Simulation summary

With rev-vdW-DF2, we obtain for Cl2CuH4O2 (Pmna, No. 53) (at 7.5 GPa) (remark: doubtful: the gap is so narrow that the bands may be inverted) a hole effective mass (harmonic mean over directions) of 2.937 m_0. With HLE17, we obtain for Cd5HgSSe5 (P3m1, No. 156) a hole effective mass (harmonic mean over directions) of 0.352 m_0. With PBEsol, we obtain for AlInIr2Mg2Ti2 (P-4m2, No. 115) (+0.5% biaxial strain in the (001) plane) a hole effective mass (harmonic mean over directions) of 0.678 m_0, a median optical excitation energy of 2.363 eV, an E_strain of 0.304 meV/atom and a mean in-plane stress σ_∥ (positive = tensile) of 0.639 GPa. With TASK, we obtain for AgGa2PSe2 (I-4m2, No. 119) a hole effective mass (harmonic mean over directions) of 0.365 m_0. Calculations on AlGaIn2O6 (Cm, No. 8) (+1% biaxial strain in the (010) plane, other dimensions held) with r2SCAN (remark: doubtful) yield a hole effective mass (harmonic mean over directions) of 3.512 m_0. Calculations on Xe (P63/mmc) (at 1.5 GPa) with LDA yield a hole effective mass (harmonic mean over directions) of 0.893 m_0. Calculations on wurtzite cadmium selenide (+2.25% shear strain between [11-20] and [0001]) with PBEsol yield a hole effective mass (harmonic mean over directions) of 0.165 m_0, an E_strain of 0.572 meV/atom and a tangential stress of 0.290 GPa. In the lab, unstrained CdSe (P63mc) shows a hole mass of 0.6 m_e. With r2SCAN+D3(BJ), we obtain for AsF5H2Te (P21, No. 4) (remark: doubtful) a hole effective mass (harmonic mean over directions) of 2.408 m_0. With mBEEF, we obtain for InLaO4Rb2 (P2/m, No. 10) a hole effective mass (harmonic mean over directions) of 1.620 m_0. Calculations on Cu3TaS3Te (R3m) (-1% uniaxial strain along [1-100]) with rev-vdW-DF2 yield a hole effective mass (harmonic mean over directions) of 0.630 m_0. Calculations on C2N2S3 (Pnma, No. 62) (at 4 GPa) with rVV10 yield a hole effective mass (harmonic mean over directions) of 1.977 m_0. Calculations on Ba2GaTaO6 (Fm-3m) with r2SCAN (remark: doubtful) yield a hole effective mass (harmonic mean over directions) of 1.298 m_0. With r2SCAN+D3(BJ), we obtain for CNNaO (R-3, No. 148) (remark: doubtful) a hole effective mass (harmonic mean over directions) of 8.619 m_0. Calculations on 2H-tungsten diselenide (P63/mmc, No. 194) with LDA yield a hole effective mass (harmonic mean over directions) of 0.886 m_0. Measurements on WSe2 (monolayer, P63/mmc) find a hole mass of 0.45 m_e (monolayer, temperature dependence of Shubnikov-de Haas oscillation amplitude). Calculations on AgGdOTe (P4/nmm, No. 129) with HSE06 (remark: doubtful) yield a hole effective mass (harmonic mean over directions) of 0.434 m_0. Calculations on Al3GaN7Sc3 (R3m, No. 160) with PBEsol yield a hole effective mass (harmonic mean over directions) of 0.640 m_0. Calculations on Ba2HfSe4 (P21/m) (+2.25% shear strain between [100] and [010]) with PBEsol yield a hole effective mass (harmonic mean over directions) of 1.163 m_0, an E_strain of 0.146 meV/atom and a tangential stress of 0.069 GPa. With r2SCAN, we obtain for ytterbium arsenate (I41/amd, No. 141) (+3% uniaxial strain along [001]) (remark: doubtful) a hole effective mass (harmonic mean over directions) of 2.494 m_0. With r2SCAN+D3(BJ), we obtain for CN6O (Pnma, No. 62) (remark: doubtful) a hole effective mass (harmonic mean over directions) of 3.020 m_0. Calculations on Be2S3Zn (Cc, No. 9) with MS-PBEl yield a hole effective mass (harmonic mean over directions) of 0.494 m_0 and a median optical excitation energy of 7.487 eV. With rVV10, we obtain for C10H10O2S2 (C2/c, No. 15) (+1.5% biaxial strain in the (010) plane, other dimensions held) (remark: doubtful) a hole effective mass (harmonic mean over directions) of 3.544 m_0. Calculations on 15R-zinc sulfide (+4.5% biaxial strain in the (0001) plane) with TPSS yield a hole effective mass (harmonic mean over directions) of 0.423 m_0. In experiments on unstrained ZnS (phase not stated), the hole mass is 0.58 m_e (300 K, zincblende and wurtzite not distinguished). Calculations on BaSrTl2I6 (R3) (+3% uniaxial strain along [0001]) with r2SCAN yield a hole effective mass (harmonic mean over directions) of 0.924 m_0, a median optical excitation energy of 6.231 eV, an E_strain of 0.840 meV/atom and a uniaxial stress σ (positive in tension) of 0.198 GPa. With PBEsol, we obtain for Cs3TaSe3Te (Cmc21) a hole effective mass (harmonic mean over directions) of 1.683 m_0.